{"compound": "cubic intermetallic NbCu5", "space_group": "F-43m", "system": "on the lattice of ZrCu5", "method": "DFT-HSE06", "calculated band-gap energy [eV]": 0.00}
{"compound": "trigonal Mo2HfSi2C5", "space_group": "P3m1", "method": "MACE-MPA-0 (machine-learned potential)", "E_f [eV/atom]": 0.10}
{"compound": "hexagonal strontium calcium iodide (Sr2CaI6)", "space_group": "P-62m", "method": "r2SCAN+D3(BJ)-ATM", "static dielectric constant κ": 14.0}
{"compound": "cubic francium manganese chloride (Fr2MnCl6)", "space_group": "Fm-3m", "method": "MGGAC", "remark": "doubtful", "directional harmonic mean hole mass ⟨1/m_h*⟩⁻¹ [m0]": 3.054}
{"compound": "β-rubidium silanide", "method": "DFT-r2SCAN", "E_f [eV/atom]": -0.19}
{"compound": "tetragonal lithium yttrium gallium telluride (Li2YGaTe4)", "space_group": "I-4", "method": "PET-OMat-S (machine-learned potential)", "wavenumber of the lowest-lying optical phonon at the Brillouin zone centre (negative if imaginary) [cm^-1]": 39.40}
{"compound": "monoclinic TlPS2Se2", "space_group": "C2", "method": "SCAN", "remark": "doubtful: it includes the strain energy of another functional's geometry", "E_f [eV/atom]": -0.22}
{"compound": "orthorhombic intermetallic Ti2CuAl3", "space_group": "Cmmm", "method": "HISS", "calculated band-gap energy [eV]": 0.00}
{"compound": "orthorhombic intermetallic Ta3Co2Rh3", "space_group": "Cmmm", "method": "DFT-r2SCAN", "ρ [g cm⁻³]": 14.01, "mean NN distance [Å]": 2.632, "a-axis length [Å]": 7.377, "unit cell dimension b [Å]": 7.969, "lattice parameter c [Å]": 3.909, "average nearest-neighbor distance around Rh (CN = 12) [Å]": 2.727}
{"compound": "tetragonal potassium niobate", "space_group": "P4mm", "method": "sX-LDA", "calculated band-gap energy [eV]": 2.75}
{"compound": "monoclinic intermetallic Hg2GaAl", "space_group": "C2/m", "method": "DFT-PBEsol", "V/N [Å3/atom]": 20.1}
{"compound": "trigonal cesium gold sulfide (CsAu3S2)", "space_group": "P-3m1", "method": "DFT-PBEsol", "V/N [Å3/atom]": 28.6, "measured": "volume = 28.11 Å³/atom (diffraction)"}